crystal, space group, system, experiment, method, remark, average volume per atom [A^3/atom]
CdZn4S2Te3, Cm, -, -, r2SCAN, -, 25.8
chromium disulfide (CrS2), Pa-3, -, -, HISS, -, 16.2
Pd3CuNi2In6, R-3, -, -, PBEsol, -, 18.7
LaPtSb, P3m1, -, -, rev-vdW-DF2, -, 25.3
CsMgAgTe2, Cmme, -, -, PBEsol, -, 34.7
Hf2InN, P63/mmc, -, -, revTPSS, -, 16.5
Ba2Cu2STeSe, Cm, -1% (001) biaxial strain, -, PET-MAD-S 1.6 (machine-learned potential), -, 25.8
Ta2TiMoP4, Pmm2, -, -, r2SCAN, -, 15.3
Ag7Sn, Fm-3m, +0.5% (111) biaxial strain, -, PBEsol, -, 17.5
Au2HgGeTeSSe2, P1, -, -, HISS, doubtful: it relaxed to a cell whose proportions differ from the given one's by over 8%, 27.0
CaAuZn2Si, I4mm, -, -, r2SCAN+SOC, -, 18.6
half-Heusler TiCoAs, F-43m, P = 4 GPa, -, LDA, -, 13.5
AgPbInS3, Cm, -, -, SCAN+rVV10, -, 26.4
K2TaNbO6, Imm2, -, -, r2SCAN, -, 12.8
CaPb4S5, Immm, -, -, HSE06, -, 26.0
Sr2Mn2OTe2F2, I4/mmm, [110] axis strained uniaxially by -1%, -, PBEsol, -, 19.1
Rh6ZnAgGa4, I4/mmm, -, -, BEEF-vdW, -, 14.5
YNbSe4, C2/c, +2% (010) biaxial strain, -, PBEsol, -, 24.4
In4BSb5, Imm2, -, -, HSE03, -, 31.2
SrCa3Ag6Ge2, R3m, -, -, r2SCAN+SOC, -, 22.6
Pt2Se3Te, P3m1, P = 1 GPa, -, HSE06+D3(BJ), -, 19.7
magnesium metasilicate (MgSiO3), C2/m, +2.4% (001) biaxial strain, unstrained MgSiO3 (Pbca): volume = 10.39 Å³/atom (diffraction), PBEsol, -, 10.4
TlZnF3, Pm-3m, -, -, PBEsol, -, 13.9
MgCd3S4, P3m1, [0001] axis strained uniaxially by +3%, -, PBEsol, -, 24.4
In3Ga2P3Sb2, R3m, -, -, PET-OMat-S+D3(BJ) (machine-learned potential), -, 26.7
BeCu2SnSeS3, P1, at 10 GPa, -, PBEsol, -, 16.9
In2AlP3, P-3m1, -1% (0001) biaxial strain, -, vdW-DF3-opt2, -, 19.1
CsCl-type cesium iodide, -, -, volume = 47.62 Å³/atom (diffraction), r2SCAN, -, 49.1
Mo4IrPt3, Amm2, -, -, PBEsol, -, 14.8
NaSrRhF6, P312, -, -, PET-MAD-S 1.6 (machine-learned potential), -, 15.1
cadmium diarsenide (CdAs2), I4_122, -2% (001) biaxial strain, -, LDA, -, 23.5
dihafnium sulfide (Hf2S), P-3m1, -, -, r2SCAN-L, -, 19.3